DFT results

r²SCAN gives Y3Au2CuAl3 (P-62m) a mass density of 7.340 g/cm³, a mean nearest-neighbor separation of 2.779 angstrom, an a of 7.345 angstrom, a unit cell dimension c of 3.898 angstrom and a mean distance between the gold site and the 9 closest atoms of 2.939 angstrom.
r²SCAN predicts that Rb2NaCdF6 (Fm-3m) has a mass density of 4.242 g/cm³, a mean nearest-neighbor separation of 2.324 angstrom, an a of 8.699 angstrom and a mean distance between the cadmium site and the 6 closest atoms of 2.124 angstrom.
r²SCAN gives Sn3NO4F3 (R3) a mass density of 4.248 g/cm³, a mean nearest-neighbor separation of 1.767 angstrom, an a of 11.29 angstrom, a unit cell dimension c of 5.219 angstrom and a mean distance between the nitrogen site and the 4 closest atoms of 1.574 angstrom.
PBEsol predicts that ordered Mg0.5Zn0.5Se0.5Te0.5 (Cc) has a mass density of 4.519 g/cm³, a mean nearest-neighbor separation of 2.530 angstrom, an a of 8.546 angstrom, a b lattice parameter of 8.543 angstrom, a unit cell dimension c of 7.291 angstrom and an angle β between the conventional lattice vectors a and c of 125.1 deg.
r²SCAN predicts that AlBAsSb (R3m) (external pressure of 2 GPa) has a mass density of 5.186 g/cm³, a mean nearest-neighbor separation of 2.224 angstrom, a minimum first-shell coordination distance d_min of Sb of 2.335 angstrom, a longest Sb bond length in the first coordination shell of 3.198 angstrom and a ΔV/V of -11.74 %.
r²SCAN+D3(BJ) predicts that ordered Zr2PSe1.5S0.5 (Pm) has a mass density of 5.272 g/cm³, a mean nearest-neighbor separation of 2.628 angstrom, an a of 6.433 angstrom, a b lattice parameter of 3.716 angstrom, a unit cell dimension c of 9.413 angstrom and an angle β between the conventional lattice vectors a and c of 103.1 deg.
HSE06 gives ordered RhAsSe0.75S0.25 (R3) a mass density of 7.951 g/cm³, a mean nearest-neighbor separation of 2.401 angstrom, an a of 8.313 angstrom, a unit cell dimension c of 10.26 angstrom, an average bond length from S to its 4 closest atoms of 2.417 angstrom and an average bond length from Se to its 4 closest atoms of 2.462 angstrom.
r²SCAN gives Ag2Au4In (Cm) a mass density of 14.77 g/cm³, a mean nearest-neighbor separation of 2.897 angstrom, an a of 9.306 angstrom, a b lattice parameter of 4.107 angstrom, a unit cell dimension c of 6.639 angstrom and an angle β between the conventional lattice vectors a and c of 97.74 deg.
r²SCAN gives LaAgZnSb2 (P3m1) a mass density of 6.795 g/cm³, a mean nearest-neighbor separation of 2.849 angstrom, an a of 4.604 angstrom, a unit cell dimension c of 7.396 angstrom and a mean distance between the antimony site and the 4 closest atoms of 2.784 angstrom.
r²SCAN predicts that Li2PdAl (F-43m) has a mass density of 4.383 g/cm³, a mean nearest-neighbor separation of 2.627 angstrom, an a of 6.066 angstrom and a mean distance between the palladium site and the 8 closest atoms of 2.627 angstrom. Experimentally, it has a = 6.033 Å (diffraction).
r²SCAN gives PtRu (R-3m) a mass density of 17.10 g/cm³, a mean nearest-neighbor separation of 2.728 angstrom, an a of 2.730 angstrom, a unit cell dimension c of 13.36 angstrom and a mean distance between the ruthenium site and the 12 closest atoms of 2.729 angstrom.
r²SCAN gives BaP (P-6m2) a mass density of 4.131 g/cm³, a mean nearest-neighbor separation of 2.823 angstrom, an a of 5.081 angstrom, a unit cell dimension c of 6.052 angstrom and a mean distance between the barium site and the 6 closest atoms of 3.315 angstrom.
r²SCAN gives Ca4H3F5 (P-43m) a mass density of 2.664 g/cm³, a mean nearest-neighbor separation of 2.355 angstrom, an a of 5.440 angstrom, an average bond length from F to its 4 closest atoms of 2.355 angstrom and an average bond length from H to its 4 closest atoms of 2.356 angstrom.
r²SCAN predicts that Sn2Ge9Pb (P3m1) has a mass density of 5.774 g/cm³, a mean nearest-neighbor separation of 2.530 angstrom, an a of 4.199 angstrom, a unit cell dimension c of 20.68 angstrom and a mean distance between the lead site and the 4 closest atoms of 2.676 angstrom.
PBEsol predicts that RuSi (C2/m) has a mass density of 7.373 g/cm³, a mean nearest-neighbor separation of 2.357 angstrom, an a of 7.028 angstrom, a b lattice parameter of 4.080 angstrom, a unit cell dimension c of 4.680 angstrom and an angle β between the conventional lattice vectors a and c of 119.9 deg. Experimentally, RuSi (cubic, T^4, P213) has a density of 8.3 g/cm³.
r²SCAN gives HfZr7Si4 (Amm2) a mass density of 6.665 g/cm³, a mean nearest-neighbor separation of 2.759 angstrom, an a of 5.274 angstrom, a b lattice parameter of 9.359 angstrom, a unit cell dimension c of 9.381 angstrom and an average bond length from Hf to its 15 closest atoms of 3.206 angstrom.
HSE06 gives NaGaTe2 (P-4m2) a mass density of 4.211 g/cm³, a mean nearest-neighbor separation of 2.750 angstrom, an a of 4.287 angstrom, a unit cell dimension c of 7.465 angstrom and a mean distance between the gallium site and the 4 closest atoms of 2.648 angstrom.
r²SCAN gives Ti4C2GeCd (P-6m2) a mass density of 5.894 g/cm³, a mean nearest-neighbor separation of 2.307 angstrom, an a of 3.088 angstrom, a unit cell dimension c of 13.67 angstrom and a mean distance between the cadmium site and the 12 closest atoms of 3.067 angstrom.
PBEsol gives CsK2OCl (P4/mbm) a mass density of 2.997 g/cm³, a mean nearest-neighbor separation of 2.820 angstrom, an a of 7.116 angstrom, a unit cell dimension c of 5.745 angstrom and a mean distance between the cesium site and the 2 closest atoms of 2.872 angstrom.
r²SCAN predicts that AgBO2 (I-42d) has a mass density of 6.760 g/cm³, a mean nearest-neighbor separation of 1.727 angstrom, an a of 4.676 angstrom, a unit cell dimension c of 6.771 angstrom and a mean distance between the silver site and the 4 closest atoms of 2.402 angstrom.
PBEsol predicts that IrB (Cmcm) has a mass density of 15.18 g/cm³, a mean nearest-neighbor separation of 2.096 angstrom, an a of 4.031 angstrom, a b lattice parameter of 5.760 angstrom, a unit cell dimension c of 3.826 angstrom and a minimum Ir–neighbor distance d_min of 2.096 angstrom.
PBEsol gives BaZn2Ge2 (I4/mmm) a mass density of 6.563 g/cm³, a mean nearest-neighbor separation of 2.750 angstrom, an a of 4.498 angstrom, a unit cell dimension c of 10.34 angstrom and a mean distance between the zinc site and the 4 closest atoms of 2.599 angstrom. Measurements on BaZn2Ge2 (I4/mmm) find a = 4.533, c = 10.583 Å (powder, X-ray diffraction).
r²SCAN+D3(BJ) predicts that Hf3STe4Se (P1) has a mass density of 7.350 g/cm³, a mean nearest-neighbor separation of 2.700 angstrom, an a of 6.713 angstrom, a b lattice parameter of 6.723 angstrom, a unit cell dimension c of 7.638 angstrom and an average bond length from Se to its 3 closest atoms of 2.667 angstrom.
r²SCAN predicts that LaScRh (P4/nmm) has a mass density of 6.637 g/cm³, a mean nearest-neighbor separation of 2.650 angstrom, an a of 4.696 angstrom, a unit cell dimension c of 6.506 angstrom and a mean distance between the rhodium site and the 5 closest atoms of 2.725 angstrom.